DFT results

Task: estimate the r2SCAN result for TaNb3Mo in Cm.
Answer: ΔEf 0.0 eV atom⁻¹

Q: What does r2SCAN give for CuRuZrSc in No. 99?
A: The ΔEf is -0.4 eV atom⁻¹.

Task: estimate the r2SCAN result for La2CuZnAl6 in P4mm.
Answer: ΔEf -0.5 eV atom⁻¹

Q: What does r2SCAN give for YIr4Zn8 in I4/mmm?
A: The ΔEf is -0.4 eV atom⁻¹.

Q: What does r2SCAN give for Li3InP2O8 in No. 12?
A: The ΔEf is -2.4 eV atom⁻¹.

Task: estimate the r2SCAN result for CaYGa in P63/mmc.
Answer: ΔEf -0.5 eV atom⁻¹

Q: What does r2SCAN give for Au3Pd12Co in No. 123?
A: The ΔEf is 0.0 eV atom⁻¹.

Task: estimate the r²SCAN+U result for V4CrCuO12 in No. 5.
Answer: ΔEf -2.2 eV atom⁻¹

Experiment gives Ca5Si3 (I4/mcm) a formation enthalpy of -442.4 kJ/mol (powder, 298 K, Knudsen effusion mass spectrometry and microbalance).
Task: estimate the r2SCAN result for Ca5Si3 in I4/mcm.
Answer: ΔEf -0.6 eV atom⁻¹

Task: estimate the r2SCAN result for Pt5Y in No. 191.
Answer: ΔEf -0.7 eV atom⁻¹

Task: estimate the r2SCAN result for Ni3GaAl2 in P4/mmm.
Answer: ΔEf -0.6 eV atom⁻¹

Task: estimate the r2SCAN result for RaLa2H8 in Immm.
Answer: ΔEf -0.6 eV atom⁻¹

Task: estimate the r²SCAN+rVV10 result for BiSn4Sb5 in No. 139.
Answer: ΔEf 0.0 eV atom⁻¹

Q: What does r²SCAN+rVV10 give for C28H32N16 in No. 2?
A: The ΔEf is 0.0 eV atom⁻¹.

Task: estimate the r²SCAN+rVV10 result for C11H10N2O in No. 9.
Answer: ΔEf 0.0 eV atom⁻¹

Q: What does r²SCAN+U give for WInOF2 in No. 123?
A: The ΔEf is -1.7 eV atom⁻¹.